Relaxed structures from a DFT study of CdTe (F-43m) with Li on 3.12% of the Cd sites (4.5×10²⁰ cm⁻³); periodic array of neutral dopants, at the undoped r2SCAN+rVV10 lattice

They can include metastable forms, forms that only their symmetry keeps from distorting, and reference structures, such as a clean host or a free molecule. Many lattices were held, and may come from another functional.

A doped cell (31 Cd, 1 Li and 32 Te atoms), relaxed in r2SCAN on the undoped crystal's lattice:
64
Lattice="13.0339 0 0 0 13.0339 0 0 0 13.0339" pbc="T T T"
Cd 3.223 3.225 0.043
Cd 6.517 6.513 0.003
Cd 13.031 6.515 0.006
Cd 9.806 9.807 0.041
Li -0.001 13.028 0.005
Cd 6.517 13.032 0.004
Te 1.573 1.573 1.575
Te 8.159 1.623 1.633
Te 4.883 4.884 1.629
Te 11.406 4.873 1.633
Te 8.147 8.148 1.628
Te 1.627 8.156 1.63
Te 4.874 11.404 1.629
Te 11.454 11.455 1.578
Cd 3.221 0.04 3.224
Cd 0.044 3.223 3.229
Cd 12.991 9.806 3.227
Cd 9.808 12.989 3.232
Cd 6.519 3.248 3.252
Cd 3.249 6.518 3.253
Cd 9.782 6.514 3.252
Cd 6.513 9.781 3.252
Te 4.883 1.625 4.886
Te 11.406 1.627 4.88
Te 1.627 4.885 4.891
Te 8.145 4.886 4.888
Te 4.885 8.146 4.889
Te 11.406 8.147 4.887
Te 1.625 11.405 4.877
Te 8.145 11.405 4.89
Cd 6.512 -0.001 6.519
Cd 3.25 3.247 6.523
Cd 9.781 3.251 6.516
Cd 6.516 6.516 6.518
Cd 13.031 6.516 6.52
Cd 3.248 9.782 6.515
Cd 9.782 9.781 6.521
Cd -0.001 13.032 6.519
Te 8.145 1.627 8.15
Te 4.885 4.885 8.149
Te 1.628 1.624 8.163
Te 11.406 4.883 8.152
Te 1.625 8.148 8.151
Te 8.146 8.145 8.15
Te 4.883 11.404 8.152
Te 11.402 11.407 8.159
Cd 9.808 0.045 9.812
Cd 12.989 3.22 9.812
Cd 6.512 3.251 9.787
Cd 3.25 6.513 9.784
Cd 9.78 6.517 9.787
Cd 0.038 9.811 9.81
Cd 6.52 9.782 9.786
Cd 3.222 12.986 9.816
Te 4.875 1.625 11.409
Te 1.625 4.876 11.407
Te 8.149 4.88 11.412
Te 4.886 8.145 11.408
Te 11.405 8.156 11.407
Te 8.157 11.406 11.407
Te 11.46 1.571 11.465
Te 1.571 11.455 11.465
Cd 9.811 3.22 12.999
Cd 3.226 9.804 12.994
